Calculated properties

Na2 Se3 Sn2 (space group P2$_1$/c)
functional: HSE
calculated minimum direct band gap: 1.86 eV
calculated band gap including spin-orbit coupling: 1.51 eV

Fe5 Na3 O9 (space group C2/c)
functional: HSE
calculated minimum direct band gap: 3.66 eV
crystallographic density D$_x$: 3.81 g/cm^3
E$_{compound}$ − E$_{competing}$ phases: 7 meV atom⁻¹

beta-Ca$_2$SiO$_4$ (space group P2$_1$/c)
functional: HSE
calculated minimum direct band gap: 6.65 eV

P2 S6 Sn2 (space group R$\bar{3}$), no spin
functional: HSE06+D3
calculated minimum direct band gap: 2.26 eV
crystallographic density D$_x$: 3.56 g/cm^3
measured: P2 S6 Sn2 (Pc): density = 3.56 g/cm³

F4 Li1 Sb1 (space group P2$_1$/c)
functional: HSE
calculated minimum direct band gap: 6.43 eV

Bi2 Cd1 O6 Ti1 (space group R3)
functional: HSE
calculated minimum direct band gap: 4.12 eV
calculated band gap including spin-orbit coupling: 3.53 eV
crystallographic density D$_x$: 8.01 g/cm^3
E$_{compound}$ − E$_{competing}$ phases: 37 meV atom⁻¹

NaBS2 (space group R-3c)
functional: HSE
calculated minimum direct band gap: 3.48 eV

Fe1 La1 O6 Sn1 Sr1 (space group Pc)
functional: HSE
calculated minimum direct band gap: 3.82 eV
crystallographic density D$_x$: 6.49 g/cm^3
E$_{compound}$ − E$_{competing}$ phases: 23 meV atom⁻¹

Tl3Al13S21 (space group Cm)
functional: HSE
calculated minimum direct band gap: 4.14 eV
calculated band gap including spin-orbit coupling: 3.88 eV
crystallographic density D$_x$: 3.11 g/cm^3
E$_{compound}$ − E$_{competing}$ phases: 0 meV atom⁻¹

Cu2 Ga1 In1 S4 (space group I$\bar{4}$2m)
functional: HSE
calculated minimum direct band gap: 1.47 eV
calculated band gap including spin-orbit coupling: 1.46 eV

Ca2 Hg1 S4 Zn1 (space group I$\bar{4}$2m)
functional: HSE
calculated minimum direct band gap: 2.67 eV
calculated band gap including spin-orbit coupling: 2.51 eV

Ba3 La4 O9 (space group R3)
functional: HSE
calculated minimum direct band gap: 4.40 eV
calculated band gap including spin-orbit coupling: 4.35 eV
crystallographic density D$_x$: 5.87 g/cm^3
E$_{compound}$ − E$_{competing}$ phases: 47 meV atom⁻¹

MgScAlO4 (space group P21/m)
functional: HSE
calculated minimum direct band gap: 6.14 eV

Zn2SnO4 (space group P4122)
functional: HSEsol
calculated minimum direct band gap: 3.32 eV
crystallographic density D$_x$: 6.58 g/cm^3
E$_{compound}$ − E$_{competing}$ phases: 6 meV atom⁻¹
measured: Zn2SnO4 (spinel, Fd-3m): density = 6.393 g/cm³ (X-ray density)

O32 Pb16 Th1 Ti7 (space group Cm)
functional: r2SCANh
calculated minimum direct band gap: 3.44 eV
calculated band gap including spin-orbit coupling: 3.25 eV
crystallographic density D$_x$: 7.22 g/cm^3
E$_{compound}$ − E$_{competing}$ phases: 136 meV atom⁻¹

InAl2N3 (space group Cmc21)
functional: HSE
calculated minimum direct band gap: 3.51 eV

Br2 Ca3 Ge1 (space group Immm)
functional: HSE
calculated minimum direct band gap: 0.83 eV
calculated band gap including spin-orbit coupling: 0.82 eV
crystallographic density D$_x$: 3.28 g/cm^3
E$_{compound}$ − E$_{competing}$ phases: 43 meV atom⁻¹

S1 Sn1 Te1 (space group P2$_1$/c)
functional: HSE
calculated minimum direct band gap: 1.69 eV

Ca2 Ge1 O4 (space group Pnma)
functional: HSE
calculated minimum direct band gap: 5.56 eV
calculated band gap including spin-orbit coupling: 5.46 eV

Cl1 Cs2 H1 O1 (space group P2$_1$/m)
functional: HSE
calculated minimum direct band gap: 5.63 eV
calculated band gap including spin-orbit coupling: 5.62 eV

Al4 O8 Ti1 (space group C2/m)
functional: HSE
calculated minimum direct band gap: 4.19 eV

Ba3 Mg2 O14 Si4 Sr1 (space group Cm)
functional: HSE
calculated minimum direct band gap: 6.47 eV

CoMoC$_2$O$_4$N$_2$H$_8$ (space group P2$_1$/c)
functional: r²SCAN
calculated minimum direct band gap: 1.55 eV

Ga2 Ge1 N4 Zn1 (space group I$\bar{4}$2m)
functional: r2SCANh
calculated minimum direct band gap: 2.88 eV
calculated band gap including spin-orbit coupling: 2.88 eV
crystallographic density D$_x$: 6.15 g/cm^3
E$_{compound}$ − E$_{competing}$ phases: 8 meV atom⁻¹
measured: Ga2 Ge1 N4 Zn1 (alloy, P63mc): band gap = 3.02 eV